Calculated properties

MACE-MPA-0 (machine-learned potential) run on TiTaSi4 in Amm2, +0.75% biaxial strain in the (001) plane finished: cell volume per atom = 14.6 Å3/atom
DFT-LDA run on Pb4Te3Se in Pm-3m, uniaxial strain ∥ [110]: -2% finished: cell volume per atom = 30.6 Å3/atom
MACE-MPA-0 (machine-learned potential) run on TaNbP2 in Pmm2 finished: cell volume per atom = 15.5 Å3/atom
GGA-PBEsol run on Si5GeN8 in Pm, -1.5% uniaxial strain along [100] finished: cell volume per atom = 10.8 Å3/atom
GGA-PBEsol run on CsCl-type YRh finished: cell volume per atom = 19.4 Å3/atom [observed: volume = 19.77 Å³/atom (diffraction)]
SevenNet-0 (machine-learned potential) run on Ti2InN MAX phase, uniaxial strain ∥ [11-20]: -2.25% finished: cell volume per atom = 14.4 Å3/atom
r2SCAN meta-GGA run on Ba2ZrPbO6 in P4/mmm finished: cell volume per atom = 15.3 Å3/atom
MACE-MPA-0 (machine-learned potential) run on tetragonal germanium oxide finished: cell volume per atom = 9.7 Å3/atom [observed: volume = 9.23 Å³/atom (diffraction)]
MEAM (force field) run on 4H-silicon carbide in P6_3mc, external pressure of 5 GPa finished: cell volume per atom = 10.1 Å3/atom [observed: SiC (27-layer polytype, R3m) at ambient pressure: volume = 10.34 Å³/atom (diffraction)]
GGA-PBE run on GeSiCSn in R3m, +2% uniaxial strain along [0001] finished: cell volume per atom = 19.3 Å3/atom
MACE-MPA-0 (machine-learned potential) run on InGaAl2O6 in R3, +1% (0001) biaxial strain finished: cell volume per atom = 10.1 Å3/atom
GGA-PBEsol run on ScBiO3 in R3c finished: cell volume per atom = 13.5 Å3/atom [observed: ScBiO3 (C2): volume = 13.73 Å³/atom (diffraction)]
PET-MAD-S 1.6 (machine-learned potential) run on Al2Cu in I4/mmm, uniaxial strain ∥ [100]: -2% finished: cell volume per atom = 14.0 Å3/atom [observed: unstrained Al2Cu (I4/mcm): volume = 14.96 Å³/atom (diffraction)]
PET-OMAD-S+D3(BJ) (machine-learned potential) run on InGa3Se3S in P3m1, +2.25% (0001) biaxial strain finished: cell volume per atom = 23.9 Å3/atom
MACE-MPA-0 (machine-learned potential) run on Mg3ZnSe4 in P-6m2 finished: cell volume per atom = 24.7 Å3/atom
GGA-PBE run on ZrTiO4 in Pmn21 finished: cell volume per atom = 19.3 Å3/atom
PET-OMat-S (machine-learned potential) run on MgZnO2 in R3m, +2.4% (0001) biaxial strain finished: cell volume per atom = 12.7 Å3/atom
MACE-MPA-0 (machine-learned potential) run on HfZrSnS6 in P3m1, external pressure of 4 GPa (remark: doubtful: it relaxed to a cell whose proportions differ from the given one's by over 8%) finished: cell volume per atom = 20.3 Å3/atom
LAK run on AgGaSeS in I2_12_12_1 finished: cell volume per atom = 24.4 Å3/atom
GGA-PBE run on NaAlMo2O8 in P2 finished: cell volume per atom = 11.2 Å3/atom [observed: NaAlMo2O8 (C2/c): volume = 14.07 Å³/atom (diffraction)]
PET-OMat-S (machine-learned potential) run on rock-salt titanium mononitride in Fm-3m, uniaxial strain ∥ [001]: -3% finished: cell volume per atom = 9.5 Å3/atom [observed: unstrained TiN (Fm-3m): volume = 9.49 Å³/atom (diffraction)]
r2SCAN meta-GGA run on Zr2CSi in Pmmn, external pressure of 4.5 GPa finished: cell volume per atom = 15.8 Å3/atom
MACE-MPA-0 (machine-learned potential) run on ZnBeSeTe in P3m1 finished: cell volume per atom = 23.3 Å3/atom
PBE+D3(BJ) run on zinc-blende BP in F-43m finished: cell volume per atom = 11.4 Å3/atom [observed: volume = 11.68 Å³/atom (diffraction)]
SevenNet-l3i5+D3(BJ) (machine-learned potential) run on KNbCl6 (potassium hexachloroniobate(V)) in F-43m, +1.6% (001) biaxial strain finished: cell volume per atom = 30.2 Å3/atom
SevenNet-0 (machine-learned potential) run on V3Sb2Se3 in P-62m finished: cell volume per atom = 21.2 Å3/atom
r2SCAN+rVV10 run on TaNb3As2N2 in Cm finished: cell volume per atom = 14.2 Å3/atom
MACE-MPA-0 (machine-learned potential) run on SrPbZrHfO6 in I-4 finished: cell volume per atom = 14.3 Å3/atom
GGA-PBEsol run on hexagonal cadmium selenide finished: cell volume per atom = 28.0 Å3/atom [observed: volume = 28.05 Å³/atom (diffraction)]
optB88-vdW run on Ge4S3Se5 in C2, +1% (001) biaxial strain finished: cell volume per atom = 26.9 Å3/atom
GGA-PBEsol run on VSnS4 in Cmmm finished: cell volume per atom = 20.2 Å3/atom
GGA-PBEsol run on CoPd in Cmmm finished: cell volume per atom = 12.7 Å3/atom